Nb2Co4AlGa (space group P4/mmm), P4/mmm order with 67% unlike pairs by r2SCAN meta-GGA → lattice constant a 4.194 Å, lattice constant c 5.985 Å, density 8.176 g/cm³, mean distance to the nearest neighbour 2.572 Å
Ge3Sc2Se3Te3 (space group R3m), ε_biax = +3.6% in the (0001) plane by r2SCAN+rVV10 → lattice constant a 4.077 Å, lattice constant c 63.19 Å, density 5.081 g/cm³, mean distance to the nearest neighbour 2.750 Å, shortest distance from Te to its first shell of neighbours 2.763 Å, longest distance from Te to its first shell of neighbours 2.784 Å
Al4NP2As (space group P3m1), under an applied pressure of 7.5 GPa by r2SCAN meta-GGA → lattice constant a 3.635 Å, lattice constant c 11.98 Å, density 3.134 g/cm³, mean distance to the nearest neighbour 2.154 Å
wurtzite-stannite SnHgAg2Se4 by r2SCAN meta-GGA → lattice constant a 8.472 Å, lattice constant b 7.498 Å, lattice constant c 7.103 Å, density 6.263 g/cm³, mean distance to the nearest neighbour 2.589 Å; vs expt.: a = 8.461, b = 7.34, c = 6.99 Å (diffraction, on the paper's own axes), density 6.523 g/cm³ (orthorhombic, calculated from X-ray data)
Cr8V3Ti (space group P-4m2) by r2SCAN meta-GGA → lattice constant a 4.730 Å, lattice constant c 6.688 Å, density 6.844 g/cm³, mean distance to the nearest neighbour 2.488 Å
Al3Ga5Se5S3 (space group P3m1) by r2SCAN+D3(BJ) → lattice constant a 3.681 Å, lattice constant c 31.93 Å, density 4.080 g/cm³, mean distance to the nearest neighbour 2.401 Å, shortest distance from Al to its first shell of neighbours 2.337 Å, longest distance from Al to its first shell of neighbours 2.572 Å
WTiZr2N4 (space group C2/m), ε_biax = -1% in the (100) plane by r2SCAN meta-GGA → lattice constant a 10.29 Å, lattice constant b 3.104 Å, lattice constant c 5.504 Å, density 9.058 g/cm³, mean distance to the nearest neighbour 2.157 Å, shortest distance from Zr to its first shell of neighbours 2.224 Å
bromine azide (N3Br) (space group Cmc2_1), under an applied pressure of 4 GPa by HSE06+D3 → lattice constant a 5.508 Å, lattice constant b 11.49 Å, lattice constant c 3.883 Å, density 3.296 g/cm³, mean distance to the nearest neighbour 1.347 Å, mean distance from the Br site to its first shell of neighbours 1.898 Å